Formula & Symmetry & System & Method & Result & experiment \\
\hline
SnS & Pnma & - & DFT-PBEsol & a-axis length 11.11 angstrom; b lattice parameter 3.979 angstrom; unit-cell edge length c 4.229 angstrom; theoretical density 5.360 g cm⁻³; average nearest-neighbor distance 2.625 angstrom; minimum interatomic distance 2.625 angstrom & a = 4.329 Å (orthorhombic, a, setting, XRD, on the paper's own axes), density 5.08 g/cm³ (288 to 298 K) \\
diamond cubic Si & - & V_Si⁰ defect, 54-atom cell & DFT-HSE06 & total spin moment per cell 2 μ_B; maximum atom-resolved spin moment 0.157 μ_B & - \\
ZrTiO4 & I-4m2 & - & DFT-PBE & V/N 13 Å^3/atom & - \\
MgZn2Se3 & Imm2 & (010) surface, 6.1 Å film & TPSS & calculated band-gap energy 2.4 eV & - \\